Calculated properties

* Sn5Se7 (P-3m1, #164): r2SCAN+rVV10 mean atomic volume 26.2 Å³ per atom
* CsBaI3 (Cmcm, #63): MACE-MPA-0 (machine-learned potential) mean atomic volume 55.0 Å³ per atom
* CoPt2Pd2 (I4/mmm, #139), under an applied pressure of 5 GPa: GGA-PBEsol N(E) within ~0.2 eV of EF 1.284 states/eV per atom, spin polarisation of the electronic states near the Fermi level -15.38 %, maximum site-projected spin moment 1.929 μ_B, E_MAE (easy axis > 0) 0.727 meV atom⁻¹, uniaxial magnetocrystalline anisotropy constant Ku (positive for easy axis) 8.493 MJ/m³, orbital moment of the most magnetic element 0.056 μ_B
* Sr6Pt2Au (P-31m, #162): r²SCAN mean atomic volume 39.0 Å³ per atom
* CaPb2Te3 (Immm, #71), -1% strain applied along the [010] axis: TASK (remark: doubtful) electron band mass 0.18 m₀
* orthorhombic SnPd: BEEF-vdW mean atomic volume 20.5 Å³ per atom [measured: volume 18.74 Å³/atom (diffraction)]
* Sc2GeO2 (I4/mmm, #139): MACE-MPA-0 (machine-learned potential) formation energy -2.51 eV atom⁻¹
* MgCrSi4O10 (P4/ncc, #130): vdW-DF-cx (remark: doubtful: it includes the strain energy of another functional's geometry) formation energy -2.58 eV atom⁻¹
* Ti3Co2Cu (P-3m1, #164): EAM (force field) elastic stiffness constant C44 31.57 GPa, ν_VRH 0.384, polycrystalline P-wave velocity 5.143 km s⁻¹, transverse sound velocity vt of the polycrystalline aggregate 2.229 km s⁻¹, elastic Debye temperature θD 308.5 K
* Ta4CoAl3 (Cm, #8): HISS N(E) within ~0.2 eV of EF 0.258 states/eV per atom, spin polarisation of the electronic states near the Fermi level 4.78 %, maximum site-projected spin moment 2.190 μ_B
* Ba4Mg4AsP3O2 (Amm2, #38), (010)-plane biaxial strain: -4.5%: GGA-PBEsol avg. in-plane stress (+ = tension) -7.357 GPa
* Ru3Pt2PdNi6 (Pmm2, #25): SevenNet-l3i5 (machine-learned potential) (remark: without LO-TO splitting) maximum zone-center phonon frequency (no LO-TO splitting) 265 cm^-1
* ZnSnS (P3m1, #156): DFT-LDA N(E) within ~0.2 eV of EF 0.331 states/eV per atom, average electron speed at the Fermi level 8.570 10⁵ m/s
* Ca3Au2Hg2Sb4 (P-3m1, #164): r²SCAN formation energy -0.67 eV atom⁻¹
* Ca2BiScS5 (Cmc2_1, #36), under an applied pressure of 6 GPa: HSE theoretical Eg 2.67 eV
* CsVAs2O7 (C2): GGA-PBEsol magnetic moment 0.18 μ_B/atom
* Pt5Si3 (Pbam): r²SCAN B0 187 GPa
* Zr4NbC4 (I4/m, #87): PET-OMat-S (machine-learned potential) mean atomic volume 14.1 Å³ per atom
* C28H30O2S2 (P-1, #2): r2SCAN+D3(BJ) unit-cell edge length a 4.980 Å, b-axis length 7.759 Å, unit-cell edge length c 15.22 Å, mass density 1.340 g cm⁻³, mean nearest-neighbour (NN) spacing 1.167 Å, smallest first-neighbour distance of sulfur 1.699 Å [measured: a = 5.118, b = 7.873, c = 15.815 Å (single crystal, 293 K, single-crystal X-ray diffraction, on the paper's own axes)]
* CoMn (P4/mmm, #123), lattice fixed to that of IrMn: DFT-LDA magnetic moment 0.00 μ_B/atom
* CaPbCu4O6 (Pmm2, #25): GGA-PBEsol mean atomic volume 12.9 Å³ per atom
* HfNb3In2 (P1), -3% biaxial strain in the (001) plane, other dimensions held: optB88-vdW theoretical Eg 0.00 eV
* Hf4GaS8 (F-43m, #216): optB86b-vdW N(E) within ~0.4 eV of EF 0.403 states/eV per atom
* Mg2SnHg2Te5 (R3m): r²SCAN mean atomic volume 28.4 Å³ per atom